magnesium cadmium selenide (MgCd<sub>2</sub>Se<sub>3</sub>) (space group Cc) | DFT (PBEsol) (remark: without LO-TO splitting) | highest zone-center phonon: 283 cm-1
MgV<sub>4</sub>C<sub>2</sub>Sb (space group P-6m2) | HISS+SOC | density of states within about 0.2 eV of the Fermi level: 0.444 states/eV per atom
BiSbAlS4Cl (space group Cm), on the lattice of BiSbAlS4Br | Hartree-Fock+SOC | computed smallest direct gap: 7.511 eV
InAgP<sub>2</sub>Se<sub>5</sub>S (space group P1) | DFT-LDA (remark: doubtful) | hole mass (harmonic mean over directions): 0.808 m_e
titanium germanide (Ti<sub>2</sub>Ge) (space group P-62m) | DFT (PBEsol) | volume: 15.9 Å³/atom
antiperovskite SnSr<sub>3</sub>O, (001)-plane biaxial strain: -2.4% | r2SCAN meta-GGA | volume: 26.3 Å³/atom
ScBiV2O8 (space group I-4m2) | DFT (PBEsol) | hole mass (harmonic mean over directions): 1.075 m_e | shear modulus (Hill average): 44.61 GPa | Young's modulus (Hill average): 120.6 GPa | highest zone-centre vibration of the computed cell: 895.8 cm⁻¹ | energy of mixing from BiVO4 and ScVO4 in the I41/amd structure: 33.79 meV/atom | Poisson's ratio (Hill average): 0.352
CoTeI (space group Pmmn), at 1 GPa | r2SCAN+rVV10 (remark: without LO-TO splitting) | highest zone-center phonon: 262 cm-1
YIn2AlN4 (space group Pm) | DFT (PBEsol) (remark: doubtful) | mean electronic relative permittivity: 6.931 | long-wavelength refractive index (mean over directions): 2.633
MgSiO<sub>3</sub> (space group R32) | DFT (PBEsol) | formation energy: -2.77 eV/atom [lab value: MgSiO3 (phase not stated): formation enthalpy -370.2 kcal/mol, or -3.211 eV/atom (298 K)]
Zn2Hg2SeTe3 (space group Pmm2) | DFT-LDA | volume: 28.6 Å³/atom
Hf<sub>2</sub>SnSiO<sub>8</sub> (space group Cmmm) | evGW@r2SCAN | computed band gap: 4.49 eV
indium gallium aluminum antimonide (InGa<sub>2</sub>AlSb<sub>4</sub>) (space group Pmm2) | SCAN | volume: 30.2 Å³/atom
lanthanum bismuth antimonide (La<sub>2</sub>BiSb<sub>2</sub>) (space group Immm) | MACE-MPA-0 (machine-learned potential) | lowest optical phonon at the zone centre (negative if imaginary): 44.00 cm⁻¹
iron chromium sulfide (FeCr<sub>2</sub>S<sub>4</sub>) (space group C2/m), P = 12 GPa | r2SCAN-L | volume: 12.6 Å³/atom [lab value: FeCr2S4 (Fd-3m) at ambient pressure: volume 17.85 Å³/atom (diffraction)]
barium gallium oxide (Ba<sub>3</sub>GaO<sub>5</sub>) (space group I4/mcm) | HSE06 hybrid DFT | computed band gap: 0.00 eV
niobium tin platinum selenide (NbSn<sub>2</sub>PtSe<sub>8</sub>) (space group P2/m), in the NbSn<sub>2</sub>PtS<sub>8</sub> lattice | optPBE-vdW | density of states within about 0.4 eV of the Fermi level: 0.369 states/eV per atom
ZnSnO3 (space group C2/m) | r2SCAN meta-GGA (remark: doubtful: it includes the strain energy of another functional's geometry) | formation energy: -1.69 eV/atom
AlIn<sub>3</sub>P<sub>2</sub>Sb<sub>2</sub> (space group P3m1) | MACE-MPA-0 (machine-learned potential) | formation energy: -0.16 eV/atom
zirconium tungsten nitride (Zr<sub>2</sub>WN<sub>3</sub>) (space group Immm) | HSE06 hybrid DFT | formation energy: -1.16 eV/atom
Cd<sub>2</sub>MgSeTe<sub>2</sub> (space group Cm), P = 8 GPa | DFT (PBEsol) | volume: 27.6 Å³/atom
MgRuAl (space group Pmmm) | r2SCAN meta-GGA (remark: without LO-TO splitting) | highest zone-center phonon: 396 cm-1
NiSiO3 (space group R3c) | r2SCAN meta-GGA | density: 5.327 g/cm³ | mean distance to the nearest neighbour: 1.802 Å | lattice constant a: 4.811 Å | lattice constant c: 12.58 Å | mean distance from the Si site to its 6 nearest neighbours: 1.819 Å
barium rhodium antimonide (BaRh<sub>2</sub>Sb<sub>2</sub>) (space group I4/mmm) | HSE06 hybrid DFT | volume: 24.5 Å³/atom